* Mo2GeSi3 (Cm): DFT-PBEsol near-Fermi-level density of states (DOS, window half-width ≈ 0.2 eV) 0.097 states/eV per atom, modulus of rigidity (Hill average) 179.6 GPa, Young's modulus E in the Hill approximation 418.9 GPa, isotropically averaged Drude plasma energy 2.370 eV, mean ρ_0 × λ over crystal directions 52.22 10⁻¹⁶ Ω m², Poisson's ratio (Hill) 0.166
* MoIn4 (Im-3m): DFT (LDA) near-Fermi-level density of states (DOS, window half-width ≈ 0.2 eV) 0.102 states/eV per atom
* β-WP2, +2% biaxial strain in the (001) plane: DFT-PBEsol near-Fermi-level density of states (DOS, window half-width ≈ 0.2 eV) 0.204 states/eV per atom, E_strain 14.67 meV per atom, average in-plane stress (tensile positive) 7.884 GPa
* ScZr3 (Pmm2): hybrid DFT (HSE06) (remark: doubtful: the average over energy may be far from the value at the Fermi level itself, and can even change the other way) near-Fermi-level density of states (DOS, window half-width ≈ 0.2 eV) 0.595 states/eV per atom, mean carrier speed at the Fermi energy 3.640 10⁵ m/s
* LuScSi (I4/mmm): PBEsol+SOC near-Fermi-level density of states (DOS, window half-width ≈ 0.2 eV) 1.203 states/eV per atom
* TaTe2 (P63/mmc), on the lattice of VTe2: r2SCAN+rVV10+SOC near-Fermi-level density of states (DOS, window half-width ≈ 0.2 eV) 0.747 states/eV per atom
* AlNb2B6 (P6/mmm), on the lattice of MgNb2B6: DFT (r2SCAN) near-Fermi-level density of states (DOS, window half-width ≈ 0.2 eV) 0.245 states/eV per atom
* Mg2ScCu (I4/mmm): DFT-PBEsol near-Fermi-level density of states (DOS, window half-width ≈ 0.2 eV) 0.722 states/eV per atom, modulus of rigidity (Hill average) 30.76 GPa, Young's modulus E in the Hill approximation 78.27 GPa, C11 93.18 GPa, C12 34.29 GPa, C13 48.19 GPa
* 211 MAX phase Ta2AlC, -3% biaxial strain in the (11-20) plane, other dimensions held: DFT-PBEsol near-Fermi-level density of states (DOS, window half-width ≈ 0.2 eV) 0.303 states/eV per atom, E_strain 41.68 meV per atom, average in-plane stress (tensile positive) -16.71 GPa
* Al3TiRh4 (P4/mmm): DFT (r2SCAN) near-Fermi-level density of states (DOS, window half-width ≈ 0.2 eV) 0.498 states/eV per atom
* β-TiCu3, -2% uniaxial strain along [010]: WC near-Fermi-level density of states (DOS, window half-width ≈ 0.2 eV) 0.670 states/eV per atom
* YPt2NiB (P4/mmm): hybrid DFT (HSE06) near-Fermi-level density of states (DOS, window half-width ≈ 0.2 eV) 0.437 states/eV per atom
* MnFe2Si (Fm-3m), +3.6% shear strain between [110] and [001]: MS2 near-Fermi-level density of states (DOS, window half-width ≈ 0.2 eV) 0.818 states/eV per atom, mean carrier speed at the Fermi energy 1.554 10⁵ m/s, spin polarization near E_F 99.90 %, maximum spin magnetic moment on a single atom 2.323 μB
* NbNiCo4 (F-43m): DFT (LDA) near-Fermi-level density of states (DOS, window half-width ≈ 0.2 eV) 1.849 states/eV per atom, spin polarization near E_F -65.82 %, maximum spin magnetic moment on a single atom 0.944 μB
* HfMoCu (P4/nmm): hybrid DFT (HSE06) near-Fermi-level density of states (DOS, window half-width ≈ 0.2 eV) 0.349 states/eV per atom
* Ca2Cu3Sn (R-3m): HISS+SOC near-Fermi-level density of states (DOS, window half-width ≈ 0.2 eV) 0.346 states/eV per atom
* BaPt3Ag2 (P6/mmm): OFR2 near-Fermi-level density of states (DOS, window half-width ≈ 0.2 eV) 0.333 states/eV per atom
* BaRhSi3 (I4mm): WC near-Fermi-level density of states (DOS, window half-width ≈ 0.2 eV) 0.385 states/eV per atom
* Cr3FeAl4 (P4/mmm): MS-B86bl (remark: not the ground state) near-Fermi-level density of states (DOS, window half-width ≈ 0.2 eV) 0.531 states/eV per atom, spin polarization near E_F -62.65 %, maximum spin magnetic moment on a single atom 2.711 μB
* Fe8Al (I4/mmm): mBEEF near-Fermi-level density of states (DOS, window half-width ≈ 0.2 eV) 0.669 states/eV per atom, spin polarization near E_F -45.33 %, maximum spin magnetic moment on a single atom 2.624 μB
* WV2N (C2/m): mBEEF near-Fermi-level density of states (DOS, window half-width ≈ 0.2 eV) 0.665 states/eV per atom, mean carrier speed at the Fermi energy 3.944 10⁵ m/s
* Ca2PdAgP2 (P-6m2): MS1 near-Fermi-level density of states (DOS, window half-width ≈ 0.2 eV) 0.189 states/eV per atom
* Zr6N2O (P-31m): DFT-PBEsol near-Fermi-level density of states (DOS, window half-width ≈ 0.2 eV) 0.849 states/eV per atom, modulus of rigidity (Hill average) 68.70 GPa, Young's modulus E in the Hill approximation 180.9 GPa, C11 316.5 GPa, C12 74.90 GPa, C13 95.50 GPa
* CeCuGe (P63/mmc), +0.8% biaxial strain in the (0001) plane: hybrid DFT (HSE06) near-Fermi-level density of states (DOS, window half-width ≈ 0.2 eV) 0.122 states/eV per atom, spin polarization near E_F 43.93 %, maximum spin magnetic moment on a single atom 1.000 μB, E_strain 1.624 meV per atom, average in-plane stress (tensile positive) 1.477 GPa [expt.: unstrained CeCuGe (P63/mmc): ordered moment = 1.11 μB (for Ce, 1.5 K, neutron powder diffraction)]
* YZn2Al (Amm2): r2SCAN+SOC near-Fermi-level density of states (DOS, window half-width ≈ 0.2 eV) 0.317 states/eV per atom
* LaAuGe (P-6m2): hybrid DFT (HSE06) near-Fermi-level density of states (DOS, window half-width ≈ 0.2 eV) 0.464 states/eV per atom, mean carrier speed at the Fermi energy 3.573 10⁵ m/s
* Cr4N (Cmmm), at 2.5 GPa: WC near-Fermi-level density of states (DOS, window half-width ≈ 0.2 eV) 1.045 states/eV per atom
* Y2NiZn (Fm-3m): hybrid DFT (HSE06) near-Fermi-level density of states (DOS, window half-width ≈ 0.2 eV) 0.479 states/eV per atom, mean carrier speed at the Fermi energy 5.458 10⁵ m/s
* Zr3TiO (Pm-3m): BLYP near-Fermi-level density of states (DOS, window half-width ≈ 0.2 eV) 0.853 states/eV per atom
* Fe3NiCo2 (Cmmm): DFT-PBEsol near-Fermi-level density of states (DOS, window half-width ≈ 0.2 eV) 0.935 states/eV per atom, spin polarization near E_F -69.97 %, modulus of rigidity (Hill average) 68.79 GPa, Young's modulus E in the Hill approximation 186.5 GPa, maximum spin magnetic moment on a single atom 2.709 μB, Poisson's ratio (Hill) 0.356
* WTi3N4 (P3m1): optB88-vdW near-Fermi-level density of states (DOS, window half-width ≈ 0.2 eV) 0.659 states/eV per atom
* Hg7Sn (Fm-3m): rVV10 near-Fermi-level density of states (DOS, window half-width ≈ 0.2 eV) 0.335 states/eV per atom